Task: estimate the PET-OMat-S (machine-learned potential) result for LaFe2C2 (Fddd).
Answer: B_0 194 GPa

Task: estimate the r²SCAN+SOC result for Ge substituting for Ga (8-fold site) in Zr5Ga4 (P63/mcm) (1 in 16).
Answer: density of states N(E) averaged over approximately E_F ± 0.4 eV 0.828 states/eV per atom

Q: What does PET-OMat-S (machine-learned potential) give for Mn3Ni2(1 1 0) surface (P4/mmm, no. 123) (7.8 Å slab)?
A: The surface energy per unit area is 1.89 J m⁻².

Task: estimate the rVV10 result for CaSn2Br6 (C2/m, no. 12) (remark: without LO-TO splitting).
Answer: maximum zone-center phonon frequency (no LO-TO splitting) 209 cm⁻¹

Q: What does r2SCAN give for Sn5CdTe5Se (Cm, no. 8)?
A: The mass per unit volume is 6.268 g/cm3, the ⟨d_NN⟩ is 2.956 angstrom, the a-axis length is 7.873 angstrom, the length of lattice vector b is 13.19 angstrom, the cell parameter along the c axis is 7.729 angstrom and the lattice parameter β (conventional cell) is 110.1 degrees.

Q: What does HSE06 give for BaPt3 (R-3m, no. 166)?
A: The calculated E_gap is 0.00 eV.

Task: estimate the BEEF-vdW result for ScGe2(1 0 0) surface (Cmcm, no. 63) (7.7 Å slab).
Answer: calculated E_gap 0.00 eV
Experimentally, bulk ScGe2 (Cmcm) has a band gap of 0 eV (a metal, no gap).

Q: What does r2SCAN give for a (100) thin film of Ru2Co3 (roughly 11 Å in thickness, a {211} face of the cubic parent, outermost ruthenium substituted with silver)?
A: The density of states N(E) averaged over approximately E_F ± 0.2 eV is 1.023 states/eV per atom, the degree of spin polarisation around E_F is -26.89 % and the maximum spin magnetic moment on a single atom is 1.984 μB.